Computed values

Q: What does PBEsol give for Ti4MoAl in P4/mmm?
A: The density of states within about 0.2 eV of the Fermi level is 1.248 states/eV per atom, the Drude plasma energy (mean over directions) is 4.453 eV, the Drude plasma energy (in the basal plane) is 5.334 eV, the Drude plasma energy (along c) is 1.607 eV, the resistivity times mean free path, ρλ (mean over directions) is 8.026 10⁻¹⁶ Ω m² and the resistivity times mean free path, ρλ (in the basal plane) is 5.660 10⁻¹⁶ Ω m².

Q: What does HSE06 give for Mo3WO12 in P1 (+3% biaxial strain in the (001) plane, other dimensions held)?
A: The computed band gap is 2.92 eV.

Q: What does HSE03 give for AlAgSe2 in P3m1 (lattice parameters set to AgAlS2 values)?
A: The computed smallest direct gap is 2.338 eV.
As measured, unstrained AlAgSe2 (I-42d) has a band gap of 2.7 eV (powder, diffuse reflectance).

Task: estimate the evGW0@r2SCAN result for MgPbSSe in C2/m.
Answer: computed band gap 2.49 eV

Task: estimate the DD-r2SCANH result for TiCs2TeO6 in Fm-3m.
Answer: onset of strong absorption (10 per μm) 3.349 eV, reflectance at 589 nm 17.96 %, refractive index at 589 nm 2.471, extinction coefficient at 589 nm 0.000, refractive index at 193 nm 1.543 and extinction coefficient at 193 nm 0.415

Task: estimate the r²SCAN result for Ta4W in R-3m (-3% uniaxial strain along [11-20]).
Answer: lattice constant a 4.641 Å, lattice constant c 14.33 Å, density 17.31 g/cm³, mean distance to the nearest neighbour 2.763 Å, shortest distance from Ta to its first shell of neighbours 2.745 Å and longest distance from Ta to its first shell of neighbours 3.301 Å

Task: estimate the optPBE-vdW result for Ba4Ge3O10 in I4/mmm.
Answer: volume 13.7 Å³/atom

Q: What does HSE06 give for FeMnNb4Ta4 in Cmmm (uniaxial ε_[010] = +2.4%, ε⊥ = 0) (remark: doubtful)?
A: The energy relative to the unstrained cell is 8.333 meV/atom.

Q: What does r²SCAN give for In3BN3P in P3m1 (+2% biaxial strain in the (11-20) plane)?
A: The energy relative to the unstrained cell is 10.32 meV/atom and the mean in-plane stress, positive in tension is 5.524 GPa.

Q: What does r2SCAN+D3(BJ)+SOC give for ThCs2Cl4Br2 in C2/m?
A: The volume is 35.0 Å³/atom.

Q: What does WC give for NiVZrSi3 in Amm2?
A: The density of states within about 0.2 eV of the Fermi level is 0.764 states/eV per atom.

Task: estimate the r²SCAN result for ZnAgTi4 in P4/mmm.
Answer: lattice constant a 2.982 Å, lattice constant c 11.18 Å, density 6.090 g/cm³ and mean distance to the nearest neighbour 2.787 Å

Task: estimate the TM result for Al3BN3P in P3m1.
Answer: volume 10.9 Å³/atom

Q: What does r²SCAN give for Ca2AlGa3Te8 in Pm?
A: The formation energy is -0.84 eV/atom.

Task: estimate the HSE06 result for Be2PN3 in Cmc21 (P = 10 GPa).
Answer: computed smallest direct gap 6.436 eV

Task: estimate the PBEsol result for PbIrV in F-43m (remark: doubtful).
Answer: static dielectric constant 55.2